We ran PBE+U on NiRb3F6 in P-1 and found that its magnetization M is 0.30 μ_B/atom.

When Co7Fe in Cmm2 is calculated with GGA-PBE, the magnetization M is 1.70 μ_B/atom.

We ran r²SCAN on NbZrHfVO8 in I-4 (pressure: 3 GPa) and found that its magnetization M is 0.17 μ_B/atom.

We ran GGA-PBEsol on PbVCSn in P3m1 (on the lattice of PbSiCSn) and found that its magnetization M is 0.38 μ_B/atom.

We ran vdW-DF-cx on MnAgRb2F6 in Fm-3m (uniaxial strain ∥ [111]: -1.6%) and found that its magnetization M is 0.40 μ_B/atom.

When B2 CoFe in Pm-3m is calculated with GGA-PBEsol, the magnetization M is 2.25 μ_B/atom. When it is measured, the saturation moment per atom is 2.5 μB (ordered CsCl type, 298 K, atomically ordered, approximate value).

When L12 FeNi3 is calculated with r²SCAN, the magnetization M is 1.32 μ_B/atom. As measured, it has a saturation moment per atom of 1.22 μB (single crystal, 300 K, atomically ordered, volume magnetization).

When PtNiCo4Ru2 in P2/m (biaxially strained by +1.5% in the (010) plane) is calculated with GGA-PBE, the magnetization M is 1.03 μ_B/atom.

We ran r²SCAN on NdMg in P4/mmm and found that its magnetization M is 0.00 μ_B/atom.

We ran SCAN on neodymium monosulfide in Fm-3m and found that its magnetization M is 1.76 μ_B/atom.

When Al8Co2TaTi in Imm2 (biaxially strained by +2% in the (001) plane) is calculated with GGA-PBEsol, the magnetization M is 0.04 μ_B/atom.

We ran r²SCAN on NiPd in R-3m (starting from the R-3m structure) and found that its magnetization M is 0.57 μ_B/atom.

When NbCrS4 in Cmmm (AFM stacking of FM (010) layers) is calculated with GGA-PBEsol, the magnetization M is 0.00 μ_B/atom.

We ran GGA-PBEsol on NiCoHf2Si2 in R3m (ε = +1% along [0001], all other strain components zero) and found that its magnetization M is 0.11 μ_B/atom.

When cerium oxytelluride in I4/mmm is calculated with WC, the magnetization M is 0.40 μ_B/atom.

When TiMn5La3O14 in P321 is calculated with r²SCAN, the magnetization M is 0.87 μ_B/atom.

We ran PBE0 on clinopyroxene cobalt metagermanate (ferromagnetic) and found that its magnetization M is 0.60 μ_B/atom.

We ran GGA-PBE on Mn2CuAgSb2 in P-4m2 (biaxially strained by -0.75% in the (001) plane) and found that its magnetization M is 0.00 μ_B/atom.

We ran LDA on manganese diselenide in Pa-3 (ferromagnetic) and found that its magnetization M is 0.34 μ_B/atom. As measured, MnSe2 (P-3m1) has a saturation moment per atom of 1.3 μB (monolayer, film, approximate, MBE-grown on GaSe-seeded GaAs).

We ran GGA-PBE on Ba2GeMoO6 in P4/mmm and found that its magnetization M is 0.09 μ_B/atom.

When NiFe in Pm-3m is calculated with GGA-PBEsol, the magnetization M is 1.76 μ_B/atom. When Fe0.5Ni0.5 (alloy, Fm-3m) is measured, the saturation moment per atom is 1.69 μB (experimental value quoted from Swartzendruber et al.).

We ran r²SCAN on Pt3Ir3Mn2B2 in P4mm and found that its magnetization M is 1.02 μ_B/atom.

When ordered Sr0.5Ba0.5RuO3 in Fm-3m is calculated with GGA-PBEsol (remark: doubtful), the magnetization M is 0.32 μ_B/atom.

When AlFeLa2O6 in P4/mmm is calculated with GGA-PBEsol, the magnetization M is 0.13 μ_B/atom.